## monoclinic HgNa3Rb in P21/m
r²SCAN+rVV10 results
shear modulus G: 4 GPa
Young's modulus E: 10 GPa

## tetragonal Pd7MnAs2 in I4/mmm
r2SCAN meta-GGA results
site magnetic moment (max.): 4.30 μ_B
magnetization: 0.34 T
magnitude of the spin polarisation of the Fermi-level density of states: 18 %
E(lowest non-FM order) − E(FM): 10 meV per magnetic atom

## zeta-Mn2N
r2SCAN meta-GGA results
mean atomic volume: 11.1 Å3/atom

## tetragonal Ga3AgNd in I4mm, face: (0 0 1)
a learned potential, on slabs that it relaxed and DFT didn't results
weighted surface energy ⟨γ⟩ from the Wulff construction (slabs optimised with an ML potential, not with DFT): 1.17 J/m^2
fractional contribution of the dominant facet family to the Wulff surface area, using MLFF-relaxed rather than DFT-relaxed slabs: 62 %
equilibrium morphology flatness from MLFF-optimised slabs without DFT re-optimisation: 1
equilibrium crystal shape (ECS) elongation from MLFF-relaxed slabs without DFT relaxation: 1.17
equilibrium morphology sphericity (slabs optimised by ML potential, not by DFT): 0.93
{001} contribution to the surface area of the equilibrium crystal shape (ECS), from slabs optimized with an ML potential rather than DFT: 6.6 %

## LuBiTe3 in R-3m, (0001) surface
r²SCAN+rVV10 results
ionization energy: 6.31 eV

## HfZrO4 in P-4m2, Er on Zr's site
the study of a defect (r²SCAN, against HSE06's band edges) results
defect formation energy E_f (E_F at midgap, most favorable chemical potentials): -0.37 eV

## orthorhombic IrMn2(010) slab in Cmcm
r2SCAN meta-GGA results
WF: 4.42 eV

## cubic Ni3Zr3Sb4 in I-43d
r²SCANh results
magnetic moment: 0.00 μB per atom

## monoclinic V3Tm2Ge4(100) slab in P21/c
r2SCAN meta-GGA results
remark: on (100), N next to Tm and V, H to V
NH3 dissociation barrier relative to the adsorbed molecule at the r2SCAN level: 0.87 eV
energy of the NH3 dissociation transition state with the r2SCAN functional: -0.353 eV

## InTa3O9 in C2/c, face: (1 0 -1)
a search for surface states (r²SCAN) results
theoretical energy range of the band gap covered by surface states: 0.33 eV
theoretical in-gap extent of occupied surface states above the bulk VBM: 0.27 eV
theoretical intrusion of empty surface bands into the bulk gap: 0.07 eV

## beta-Ga2O3(100) slab in C2/m
HSE06, as a correction to r²SCAN results
electron affinity (EA) from the HSE06 hybrid functional: 3.89 eV
IP_HSE06: 8.06 eV
expt.: electron affinity = 4 eV (single crystal, (100) face, photoemission spectroscopy)

## Hf7ZrO16 in I-4m2
r2SCAN meta-GGA results
magnetic moment: 0.00 μB per atom

## rhombohedral Sn23Rh36Y in R3
r2SCAN meta-GGA results
magnetic moment: 0.00 μB per atom

## GaSn2Bi in I-42d, neutral Ga vacancy, Ga-rich
r²SCAN+rVV10 results
formation energy: 0.91 eV

## cubic AgP in F-43m
r2SCAN meta-GGA results
magnetic moment: 0.00 μB per atom

## Zr35Ti36MnAl36 in R-3m
DFT (PBEsol) results
mean atomic volume: 17.9 Å3/atom